| Crystal | Space group | System | Theory | Remark | Result | experimental value |
|---|---|---|---|---|---|---|
| Al₂Au₃NiZr₂ | P3m1 | neutral Vac_Zr (next to 6 Al, 7 Au and 1 Ni), 32-atom cell | HSE | - | density of states within about 0.4 eV of the Fermi level 0.343 states/eV per atom | - |
| Ba₂InMg₆(100) slab | C2/m | 21.2 Å film | GGA-PBEsol | - | surface energy 0.53 J/m² | - |
| AsCoNi(110) slab | F-43m | 9.5 Å film | DFT-LDA | doubtful: it includes the strain energy of another functional's geometry | surface energy 1.69 J/m² | - |
| AuFe₂Pd₆ | Fmmm | neutral Pd_Fe, 27-atom cell | r²SCAN | doubtful | net spin moment of the cell 23.14 μB | - |
| CaAl2Si2-type As₂BaMg₂(11-20) slab | - | 11.2 Å film | HSE | - | calculated band gap 1.67 eV | - |
| AlMg₃Pt₂Y₃(10-10) slab | P-62m | 6.4 Å film | GGA-PBEsol | - | work function 3.14 eV | - |
| RbCl2 | I4/mmm | S substituting for Cl (6-fold site), 1 in 20 | SevenNet-l3i5 (machine-learned potential) | - | substitution energy 1.69 eV | - |
| AsNa₂Tl | P2₁/m | neutral Naᵢ, 32-atom cell, from the pure elements | MACE-MPA-0 (machine-learned potential) | doubtful: the cells may differ in a second way, such as a distortion that only some of them made, so their differences needn't come from the stated change | formation energy 0.39 eV | - |
| Nb₁₀Ti | C2/m | Mo_Nb (site 1 of 5), 1 in 30 | HSE | doubtful: it includes the strain energy of another functional's geometry | substitution energy -0.29 eV | - |
| BaCu | R-3m | Sr substituting for Ba, 1 in 14 | r²SCAN+SOC | doubtful: it includes the strain energy of another functional's geometry | substitution energy -0.06 eV | - |
| IrOTi₃ | Cmcm | Mn_Ir, 1 in 6 | GGA-PBEsol | - | substitution energy 1.22 eV | - |
| AgSe₂Y | P-42₁m | - | GGA-PBEsol | - | calculated widest gap near the Fermi level 0.937 eV; calculated gap between filled and empty levels 0.937 eV | - |
| BaLaSi₂ | P2₁/m | - | DFT-LDA | - | density of states within about 0.4 eV of the Fermi level 0.695 states/eV per atom | - |
| CN₄Sc₅ | I4/m | - | GGA-PBEsol | without LO-TO splitting | highest zone-center phonon 547 cm⁻¹ | - |
| Ti4NbCN4 | R3m | - | HSE | - | density of states within about 0.4 eV of the Fermi level 0.299 states/eV per atom | - |
| Al2BPAs2 | P3m1 | (11-20) surface, 3.7 Å film | GGA-PBEsol | - | calculated smallest direct gap 0.862 eV | - |
| BaPtAuAs2 | P4/nmm | neutral Au vacancy, 30-atom cell, from the pure elements | PET-OMat-S (machine-learned potential) | - | formation energy 0.18 eV | - |
| Al₂NiO₄ | I4₁/amd | Au_Ni, 1 in 4 | r²SCAN | - | density of states within about 0.4 eV of the Fermi level 0.335 states/eV per atom; spin polarisation near the Fermi level -85.53 %; net spin moment of the cell 7 μB; largest spin moment on one atom 1.782 μB | - |
| Ba3V2O8 | R-3m | Hf substituting for V, 1 in 4 | DD-r²SCANH | - | calculated widest gap near the Fermi level 3.498 eV; calculated gap between filled and empty levels 2.818 eV; net spin moment of the cell 1 μB; largest spin moment on one atom 0.424 μB | undoped Ba3V2O8 (R-3m): band gap 3.57 eV (powder, UV-vis diffuse reflectance) |
| CuGaTe₄Zn₂ | I-42m | Bi_Te, 1 in 16 | r²SCAN | - | lattice constant a 6.060 Å; lattice constant c 12.23 Å; mean distance from the doped site to its 4 nearest neighbours 2.663 Å; change in volume per atom 0.447 % | - |
| AgGd₂Zn | P4/mmm | - | HISS | - | density of states within about 0.2 eV of the Fermi level 0.510 states/eV per atom; spin polarisation near the Fermi level 12.37 %; largest spin moment on one atom 7.280 μB | - |
| La₂MgMnO₆(11-20) slab | R-3 | 11.0 Å film | r²SCAN | - | calculated band gap 1.91 eV | - |
| Hf₃S₄Se₆Zr₂ | - | Bi_Hf (next to 6 Se) in a sheet, 1 in 6 | HSE | doubtful | net spin moment of the cell 1 μB; largest spin moment on one atom 0.121 μB | - |
| HfNb2TiO8 | C2 | - | vdW-DF-C09 | - | density of states within about 0.4 eV of the Fermi level 0.549 states/eV per atom; largest spin moment on one atom 0.643 μB | - |
| PdTi₄ | I4/mmm | W_Ti (next to 1 Pd and 13 Ti), 1 in 20 | r²SCAN+SOC | - | density of states within about 0.4 eV of the Fermi level 1.070 states/eV per atom | - |
| TiNiAg | I4mm | (110) surface, 11.2 Å film | DFT-LDA | - | work function 4.40 eV | - |
| CaMgO₈Y₂ | Cm | - | r²SCAN | doubtful: the average over energy may be far from the value at the Fermi level itself, and can even change the other way | density of states within about 0.4 eV of the Fermi level 0.785 states/eV per atom | - |
| Ru2Si | C2/m | (100) surface, 9.7 Å film | HSE | - | calculated band gap 0.00 eV | - |
| Hf₄N₅ | I4/m | neutral Vac_N (4-fold site), 36-atom cell, N-rich | GAM | doubtful: it includes the strain energy of another functional's geometry | formation energy 2.69 eV | - |
| C15 Co₂Nb | Fd-3m | Bi_Nb, 1 in 8 | rSCAN | - | density of states within about 0.4 eV of the Fermi level 1.378 states/eV per atom | - |
| Pb₇S₆Se | R-3 | neutral Se_S, 28-atom cell | r²SCAN0 | - | calculated widest gap near the Fermi level 1.905 eV; calculated gap between filled and empty levels 1.905 eV | - |
| B2 AlIr | Pm-3m | - | WC | - | density of states within about 0.4 eV of the Fermi level 0.366 states/eV per atom | - |